Formula; Space group; System; Theory; Remark; Result; experiment
inverse perovskite Sr3SnO; -; +0.8% uniaxial strain along [001]; optPBE-vdW; -; lowest optical phonon at the zone centre (negative if imaginary) 79.74 cm⁻¹; -
cubic Ba4 O3; P-43m; -; r2SCAN; -; volume 31.7 Å³ per atom; -
HfSn2C3; P3m1; -; HSE06; -; mean electron mass 0.55 electron masses; -
rhombohedral Hg3 Se2 Te2 Zn1; R3m; -; HSE06; -; computed band gap 0.00 eV; -
ZnLaYAl; F-43m; -; PET-MAD-S 1.6 (machine-learned potential); -; "shear modulus (Hill average) 29.31 GPa; Young's modulus (Hill average) 74.56 GPa; elastic constant C11 81.09 GPa; elastic constant C12 41.24 GPa; elastic constant C44 37.95 GPa; Poisson's ratio (Hill average) 0.272"; -
orthorhombic As2 Ga3 In1 Sb2; Amm2; -; HSE06; -; computed band gap 0.17 eV; -
tetragonal Ag2 O4 Zn1; I4_1/a; -; PBEsol; -; volume 11.4 Å³ per atom; -
fluorite-type CoSi2; Fm-3m; -3% uniaxial strain along [111], other dimensions held; r2SCAN; -; resistivity at 300 K 8.4 μΩ cm; unstrained CoSi2 (Fm-3m): resistivity 17.2 μΩ cm (single crystal, 298 K, high residual resistivity from defects)
LaAuGa3; I4mm; on the lattice of LaNiGa3; mBEEF; -; density of states within about 0.2 eV of the Fermi level 0.248 states/eV per atom; -
monoclinic S1 Se1 Sn5 Te3; Cm; -; r2SCAN; without LO-TO splitting; top optical phonon 208 cm⁻¹; -
MoP2; Cmc21; -1% uniaxial strain along [100]; LDA; -; computed band gap 0.00 eV; unstrained MoP2 (orthorhombic Cmc21): band gap 0 eV (metallic, no gap)
TiZrGe2As2; P4mm; -; r2SCAN; without LO-TO splitting; top optical phonon 257 cm⁻¹; -
RhSn; P63/mmc; -; LDA; -; lowest optical phonon at the zone centre (negative if imaginary) 149.7 cm⁻¹; -
triclinic Al1 Ga1 Ge2 Nb5 Ta3; P1; -; vdW-DF2; -; "density of states within about 0.4 eV of the Fermi level 0.746 states/eV per atom; energy of mixing from Ta8AlGaGe2 and Nb8AlGaGe2 in the P422 structure -2.12 meV/atom"; -
cubic Cu4 In1 Mn1; F-43m; +2% uniaxial strain along [110]; PBEsol+DMFT; -; "largest lasting moment of a d shell in the paramagnet 3.737 μB; largest instantaneous moment of a d shell 3.835 μB"; -
titanite-type CaGe2O5; C2/c; -3% uniaxial strain along [010]; RS-DDH; -; computed smallest direct gap 5.847 eV; -
rhombohedral C4 Ge1 Pb2 Si3; R3m; at 6 GPa; r2SCAN; -; volume 14.7 Å³ per atom; -
cubic Bi1 Rh1 Se1; P2_13; at 10 GPa; HSE06; -; computed smallest direct gap 1.147 eV; -
hexagonal Ge1 K1 P1; P6_3mc; -; PBEsol; -; energy of formation -0.31 eV per atom; -
zinc-blende SiC; -; -; EDIP (force field); -; volume 10.4 Å³ per atom; volume 10.35 Å³/atom (diffraction)
tetragonal Al4 As4 B1 Sb1; I-4m2; -; PET-MAD-S 1.6 (machine-learned potential); without LO-TO splitting; top optical phonon 563 cm⁻¹; -
SrAsPN4; Cc; -; PBEsol; -; "hole mass (harmonic mean over directions) 2.193 m_e; shear modulus (Hill average) 59.10 GPa; Young's modulus (Hill average) 147.8 GPa; Poisson's ratio (Hill average) 0.251; longitudinal speed of sound in a polycrystal 6.300 km/s"; -
orthorhombic La2 Pd1 Si3; Pmm2; +3% biaxial strain in the (001) plane, other dimensions held; PET-MAD-S 1.6 (machine-learned potential); -; lowest optical phonon at the zone centre (negative if imaginary) 70.68 cm⁻¹; -
monoclinic Cu4 Mg1 Mn1 S8 Si2; Pm; -; PBEsol; -; computed band gap 0.81 eV; -
Ca2ZnO3; C2/m; -; optB88-vdW; doubtful: it includes the strain energy of another functional's geometry; energy of formation -2.72 eV per atom; -
rhombohedral Pb2 S3 Se1 Sn2; R-3m; -4.5% uniaxial strain along [0001], other dimensions held; r2SCAN+rVV10; -; "energy relative to the unstrained cell 14.28 meV/atom; uniaxial stress, positive in tension -3.991 GPa"; -
Cs3KTe2; P-4m2; -; PET-OMAD-S (machine-learned potential); -; bulk modulus 11 GPa; -
tetragonal H2 Sr2 Te1; I4/mmm; -; PBEsol; -; volume 21.7 Å³ per atom; -
trigonal Al2 B1 Ga1 Sb4; P3m1; -; PBEsol; -; "density of states within about 0.2 eV of the Fermi level 0.053 states/eV per atom; shear modulus (Hill average) 32.11 GPa; Young's modulus (Hill average) 81.57 GPa; elastic constant C11 101.0 GPa; elastic constant C12 38.24 GPa; elastic constant C13 29.59 GPa"; -
Ta4CrRu3N4; I4mm; -; r2SCAN; -; energy of formation -0.70 eV per atom; -
monoclinic Al1 As2 Ga3 Se1 Sn1; Cm; -; r2SCAN; -; energy of formation -0.37 eV per atom; -
rhombohedral BaTiO3; R3m; -; PBEsol; -; computed band gap 2.25 eV; BaTiO3 (tetragonal, P4mm): band gap 3.2 eV (approximate)